Calculated properties

Task: estimate the PBE result for C<sub>2</sub>Si<sub>3</sub> [Cm] (+1.6% uniaxial strain along [010], other dimensions held).
Answer: density of electronic states g(E) within roughly 0.2 eV on either side of the Fermi level 0.153 states/eV per atom, strain-induced change in total energy 2.130 meV/atom and uniaxial stress (tension positive) 4.018 GPa

Task: estimate the PBEsol result for HgPb<sub>2</sub>Sn<sub>2</sub>Te<sub>5</sub> [P4mm] (at 2 GPa).
Answer: volume per atom 29.1 Å^3/atom

Q: What does PBEsol give for AlInO<sub>3</sub> [Imma] (on the lattice of LaAlO3)?
A: The calculated E<sub>gap</sub> is 1.20 eV.

Task: estimate the PET-OMat-S (machine-learned potential) result for siderite (FeCO3) [R-3c] (+3% uniaxial strain along [1-100]).
Answer: strain-induced change in total energy 4.036 meV/atom and uniaxial stress (tension positive) 4.034 GPa

Task: estimate the PBEsol+D3(BJ) result for BeCd<sub>2</sub>Hg<sub>2</sub>Te<sub>5</sub> [R3m].
Answer: E<sub>f</sub> -0.13 eV/atom

Task: estimate the rev-vdW-DF2 result for 2H-MoTe2 [P63/mmc] (+3% biaxial strain in the (0001) plane).
Answer: volume per atom 26.5 Å^3/atom
When unstrained MoTe2 (P63/mmc) is measured, the volume is 24.96 Å³/atom (diffraction).

Task: estimate the PBE result for CuGaSSe [Pmm2].
Answer: d<sub>max</sub> from S to its first coordination shell 2.377 Å

Task: estimate the revPBE result for Pb2TiBiO6 [Fm-3m] (at 4 GPa).
Answer: density of electronic states g(E) within roughly 0.2 eV on either side of the Fermi level 0.199 states/eV per atom

Task: estimate the PET-OMat-S+D3(BJ) (machine-learned potential) result for TaNbP2 [Imm2] (Imm2 order with 50% unlike pairs).
Answer: volume per atom 15.5 Å^3/atom

Task: estimate the PBE+D3(BJ) result for H<sub>4</sub>MgO<sub>4</sub>Zn [P2/m] (+2.4% biaxial strain in the (100) plane) (remark: doubtful).
Answer: shortest H–X distance (X in the first shell) 0.974 Å and d<sub>max</sub> from H to its first coordination shell 0.974 Å

Q: What does r²SCAN give for a sheet of HfSSe (+1% biaxial strain in its plane) (remark: doubtful)?
A: The electron affinity is 4.86 eV.

Task: estimate the PET-OMat-S (machine-learned potential) result for La<sub>2</sub>Lu<sub>2</sub>Si<sub>3</sub> [P-6m2] (at 1.5 GPa).
Answer: volume per atom 29.8 Å^3/atom

Q: What does GW (G0W0 from PBE) give for MgCdSTe [P3m1] (+3% biaxial strain in the (0001) plane)?
A: The calculated E<sub>gap</sub> is 1.59 eV.

Q: What does PBEsol give for CdZnS2 [R3m]?
A: The calculated direct band gap is 1.248 eV.

Task: estimate the PBE result for α-Ga<sub>2</sub>O<sub>3</sub> [R-3c] (+1.2% uniaxial strain along [0001]).
Answer: strain-induced change in total energy 1.140 meV/atom and uniaxial stress (tension positive) 3.234 GPa

Task: estimate the WC result for a 2D sheet of ClCuTe<sub>2</sub> (+3.6% biaxial strain in its plane).
Answer: ionization potential (IP) 5.23 eV